InAlO3 (Cm, no. 8) by PBE+D3(BJ) (remark: doubtful: it includes the strain energy of another functional's geometry) => ΔH_f -2.15 eV/atom
SnGeSi (Cm, no. 8), (010) slab, 8.3 Å thick hydrogen-passivated film by revPBE+D3(BJ) => calculated energy gap 1.29 eV
InGaAl2Sb4 (Cm), (010) surface, 4.4 Å film by MACE-MPA-0 (machine-learned potential) => E_surf 0.40 J/m2
In4TeSeS2 (P3m1), As substituting for Te, 1 in 4 by PBE+D3(BJ) => substitutional energy 0.96 eV
ordered Ge0.5Si0.5C (P63mc, no. 186), neutral interstitial oxygen, 32-atom supercell, referenced to the pure elements by MACE-MPA-0 (machine-learned potential) => E_f 1.16 eV
WMoTe4 (C2/m), sheet, 2 layers by LDA (remark: doubtful) => directionally averaged hole effective mass (harmonic mean) 0.551 m₀
O1-CoO2 (P-3m1) by rev-vdW-DF2 => volume 9.5 Å3/atom; vs measured: CoO2 (Cm): volume 10.12 Å³/atom (diffraction)
Hf3CoRu2B3 (Amm2, no. 38) by PBEsol (remark: doubtful: the average over energy may be far from the value at the Fermi level itself, and can even change the other way) => density of states N(E) averaged over approximately E_F ± 0.4 eV 0.313 states/eV per atom